Calculations on the (0 1 0) facet of SnPbTe2 (No. 12) (slab thickness = 4.6 Å) with PBE yield a theoretical Eg (direct) of 0.931 eV.
With PBEsol, we obtain for the (1 0 0) facet of Au4O3S3 (No. 5) (slab thickness = 12.9 Å) a theoretical Eg (direct) of 0.290 eV.
With HSE06@PBE, we obtain for the (1 0 0) facet of GeSiO4 (No. 4) (slab thickness = 4.4 Å) a theoretical Eg (direct) of 6.232 eV.
Calculations on the (0 1 0) facet of InScN2 (No. 59) (slab thickness = 4.5 Å) with LDA yield a theoretical Eg (direct) of 1.953 eV.
With HSE06@PBE, we obtain for an isolated sheet of 1T-SnSSe (3L) a theoretical Eg (direct) of 1.684 eV.
Calculations on the (1 1 0) facet of CsCl-type cesium iodide (No. 221) (slab thickness = 13.2 Å) with HSE06@PBE yield a theoretical Eg (direct) of 4.235 eV. In experiments on bulk CsI (Pm-3m), the band gap is 6.1 eV (300 K, Tl-activated scintillator).
With HSE06, we obtain for the (11-20) surface of Pb2SSe (R-3m) (8.6 Å film) a theoretical Eg (direct) of 1.956 eV. When bulk PbS0.5Se0.5 (alloy, Fm-3m) is measured, the band gap is 0.33 eV (300 K).
With PBE0+D3(BJ), we obtain for Hf2N2O (No. 12) a theoretical Eg (direct) of 4.107 eV.